{"compound": "Co3MnTe4", "space_group": "P-43m", "method": "r2SCAN", "calculated band gap [eV]": 0.00}
{"compound": "ZnCu2Sr5", "space_group": "#140", "method": "r2SCAN", "calculated band gap [eV]": 0.00}
{"compound": "dipotassium carbonate", "space_group": "#14", "method": "HSE06", "calculated band gap [eV]": 5.76}
{"compound": "TiNaRbO3", "space_group": "#15", "method": "HSE06", "calculated band gap [eV]": 5.32}
{"compound": "FeSr3N3", "space_group": "#63", "method": "HSE06", "calculated band gap [eV]": 1.36}
{"compound": "thallium nickelate", "space_group": "#14", "method": "HSE06", "calculated band gap [eV]": 1.13}
{"compound": "C8H6N4O8", "space_group": "#14", "method": "HSE06", "calculated band gap [eV]": 4.84}
{"compound": "Ca2SiSe4", "space_group": "#62", "method": "r2SCAN+rVV10", "calculated band gap [eV]": 2.85}
{"compound": "SnIn4HgS8", "space_group": "#160", "method": "HSE06", "calculated band gap [eV]": 0.00}
{"compound": "Ir4Pu3P4", "space_group": "#71", "method": "r2SCAN", "calculated band gap [eV]": 0.00}
{"compound": "MnHgPbCl6", "space_group": "#163", "method": "HSE06", "calculated band gap [eV]": 3.48}
{"compound": "NH4LaCl4", "space_group": "#88", "method": "HSE06", "calculated band gap [eV]": 5.67}
{"compound": "Rb2PrSmSe4", "space_group": "P2/m", "method": "HSE06", "remark": "4f levels left out", "calculated band gap [eV]": 2.64}
{"compound": "AlCoFe6", "space_group": "#123", "method": "r2SCAN", "calculated band gap [eV]": 0.00}
{"compound": "magnesium tantalate", "space_group": "#136", "method": "GW (G0W0@r2SCAN)", "calculated band gap [eV]": 4.80, "measured": "band gap = 4.28 eV (absorption edge in optical transmission)"}
{"compound": "Ti2CeLaO6", "space_group": "#31", "method": "r2SCAN+U", "calculated band gap [eV]": 0.79}
{"compound": "NH4I3", "space_group": "#62", "method": "HSE06", "calculated band gap [eV]": 2.58}
{"compound": "Mn2EuO3", "space_group": "#164", "method": "r2SCAN+U", "calculated band gap [eV]": 0.00}
{"compound": "C18H20N6O10", "space_group": "#5", "method": "r2SCAN+rVV10", "calculated band gap [eV]": 2.10}
{"compound": "bismuth metasilicate", "space_group": "#36", "method": "GW (G0W0@r2SCAN)", "calculated band gap [eV]": 4.50}
{"compound": "NbZr2Y3N6", "space_group": "#12", "method": "HSE06", "calculated band gap [eV]": 0.00}
{"compound": "K6HBr3Cl2", "space_group": "#12", "method": "r2SCAN+rVV10", "calculated band gap [eV]": 4.43}
{"compound": "cobalt hydroxyarsenate", "space_group": "#58", "method": "HSE06", "calculated band gap [eV]": 3.52}
{"compound": "EuNaP2O7", "space_group": "#14", "method": "HSE06", "calculated band gap [eV]": 2.94}